[r2SCAN+rVV10] hexagonal Ba5Bi3 in P63/mcm, No. 193: formation energy relative to the convex hull = 0.0 meV atom⁻¹, cohesion energy = 3.50 eV/atom, spin-orbit-corrected formation energy per atom = -1.141 eV/atom
[r²SCAN] CrRu2Ir5 in Fmm2: Ru-site Vzz = -0.84 ×10²¹ V/m², EFG asymmetry parameter η at the Ru site = 0.15
[r²SCAN] tetragonal Ca4AgZn in P4/mmm, No. 123: calcium 3d density of states at the Fermi energy per eV per calcium atom = 0.53, silver 4d density of states at the Fermi energy per eV per silver atom = 0.025, zinc 3d density of states at the Fermi energy per eV per zinc atom = 0.006
[r²SCAN] tetragonal VPd4Al in P4/mmm, No. 123 (remark: With all its spins parallel, the crystal lies 53 meV per spin above this order in r2SCAN, which is far more than in the model. So its spins don't follow the model, and none of these values can be relied on): paramagnetic Curie temperature θp = 63 K
[r2SCAN with spin–orbit coupling] orthorhombic NbNiB2 in Pnma, No. 62, mobile electrons (remark: The undoped crystal's own electrons and holes change the coefficient by 10 μV/K or more up to 10²¹ per cm³ at 300 K, up to 10²¹ at 600 K and up to 10²¹ at 900 K, and the second set's often at heavier doping and lower temperature too. Those values hang on the overlap, and on giving electrons and holes the same relaxation time. r2SCAN can close a real gap): Seebeck coefficient S at T = 900 K and doping concentration 1e+18 cm⁻³ = -5 uV/K, Seebeck coefficient S at T = 900 K and doping concentration 1e+19 cm⁻³ = -5 uV/K, Seebeck coefficient S at T = 900 K and doping concentration 1e+20 cm⁻³ = -6 uV/K, Seebeck coefficient S at T = 900 K and doping concentration 1e+21 cm⁻³ = -9 uV/K
[r2SCAN with spin–orbit coupling] hexagonal AuAlS2 in P63/mmc, No. 194: ratio of a-axis electrical conductivity to relaxation time at 900 K without doping = 0.00013 ×10¹⁸ per Ω m s, intrinsic electrical conductivity in the c direction divided by the relaxation time at 900 K = 0.00017 ×10¹⁸ per Ω m s
[r²SCAN] tetragonal CaIrGa5 in P4/mmm, No. 123, Mössbauer hyperfine parameters of 193Ir: Ir quadrupole splitting = 0.45 mm/s, Ir-site Vzz = 2.90 ×10²¹ V/m², EFG asymmetry parameter η at the Ir site = 0.00
[r²SCAN] triclinic V5Mo2Al2 in P-1, No. 2: stiffness coefficient c24 = -3.5 GPa, stiffness coefficient c25 = 2.0 GPa, stiffness coefficient c34 = 7.3 GPa, stiffness coefficient c35 = -10.5 GPa
[r²SCAN] tetragonal MgPtAu2 in P4/mmm, No. 123, Mössbauer hyperfine parameters of 197Au: Au quadrupole splitting = 1.76 mm/s, Au-site Vzz = 15.4 ×10²¹ V/m², EFG asymmetry parameter η at the Au site = 0.70
[r²SCAN] hexagonal Y3Mg3IrCuAl in P-6, No. 174, Mössbauer hyperfine parameters of 193Ir: Ir quadrupole splitting = 4.57 mm/s, Ir-site Vzz = 29.6 ×10²¹ V/m², EFG asymmetry parameter η at the Ir site = 0.00
[revTPSS] chalcostibite CuSbS2 in Pnma: volume per atom = 20 Å³ per atom; vs experiment: volume 20.70 Å³/atom (diffraction)
[r²SCAN] rhombohedral ScNb3(PO4)6 in R3, No. 146, calculated at 300 K: lattice thermal conductivity κL in the a direction = 2.0 W m⁻¹ K⁻¹, κL,b = 2.0 W m⁻¹ K⁻¹, κph ∥ c = 1.7 W m⁻¹ K⁻¹